Calculated properties

| Compound | Symmetry | Case | experiment | Theory | Remark | Result |
|---|---|---|---|---|---|---|
| RhLa₂Ge | #38 | neutral vacant Rh site, 24-atom host supercell, chemical potentials taken from the elemental phases | - | DFT (PBEsol) | - | formation energy 1.45 eV |
| FeTi₃Sc₃Sb₂ | #189 | - | - | DFT (PBEsol) | - | density of states within about 0.4 eV of the Fermi level 1.114 states/eV per atom; spin polarisation near the Fermi level 4.87 %; largest spin moment on one atom 0.867 μB; magnetocrystalline anisotropy (positive for an easy axis) -0.012 meV/atom; magnetocrystalline anisotropy per volume (positive for an easy axis) -0.101 MJ/m³; orbital moment of the most magnetic element 0.022 μB |
| Ag₂GeSbS₄ | #31 | - | - | DFT (r2SCAN) | - | volume 22.6 Å³ per atom |
| Ni₂Se₃S | #12 | two-dimensional structure, 1L nanosheet | - | rVV10 | - | electron affinity 5.15 eV |
| Al2Se5 | C2/m | sheet, 1 layer | - | rVV10 | - | hole mass (harmonic mean over directions) 1.893 m_e |
| CuNiYLa (110) surface | #216 | slab thickness = 7.3 Å | - | DFT (r2SCAN) | - | mean distance to the nearest neighbour 2.846 Å; distance between the film's outermost nuclei 5.189 Å; shortest distance between two atoms 2.611 Å |
| In₃RhMg₁₂ | #123 | Pb atom occupying an In lattice site (site 2 of 2), 1-in-6 replacement | - | hybrid DFT (HSE06) | - | substitution energy -0.02 eV |
| InSb | Cmcm | Ga substituting for In (site 1 of 2), 16.7% Ga | - | SOGGA | - | density of states within about 0.4 eV of the Fermi level 0.415 states/eV per atom |
| MoTi₂Mg (110) surface | #123 | slab thickness = 11.4 Å | - | WC | - | density of states within about 0.2 eV of the Fermi level 1.256 states/eV per atom |
| Co₈MoNb₃ | #8 | neutral Nb antisite on the Co site (site 6 of 6), 36-atom host supercell, chemical potentials taken from the elemental phases | - | hybrid DFT (HSE06) | doubtful: it includes the strain energy of another functional's geometry | formation energy -0.92 eV |
| fluorite-type radium difluoride | - | - | volume 21.52 Å³/atom (diffraction) | DFT (r2SCAN) | - | volume 21.8 Å³ per atom |
| rock salt tantalum(IV) carbide | #225 | Y atom occupying a Ta lattice site, 1-in-16 replacement | - | hybrid DFT (HSE06) | doubtful | substitution energy 0.95 eV |
| Cs₂GeSe₄ | #2 | neutral Se antisite on the Ge site, 28-atom host supercell, chemical potentials taken from the elemental phases | - | hybrid DFT (HSE06) | doubtful: it includes the strain energy of another functional's geometry | formation energy 2.34 eV |
| Ti₃Zr₅N₄ | #25 | neutral Ti antisite on the Zr site (site 3 of 4), 36-atom host supercell | - | DFT (r2SCAN) | - | mean outward shift of the defect site's first shell of neighbours -0.081 Å; largest shift of a host atom 0.105 Å |
| Y2PtGa2 | C2/m | (010) surface, 8.5 Å film | - | DFT (r2SCAN) | doubtful: the cells may differ in a second way, such as a distortion that only some of them made, so their differences needn't come from the stated change | density of states within about 0.2 eV of the Fermi level 0.553 states/eV per atom |
| D03 GaFe₃ | #225 | Cu atom occupying a Fe lattice site (next to 8 Fe), 1-in-24 replacement | - | DFT (PBEsol) | - | substitution energy 0.49 eV |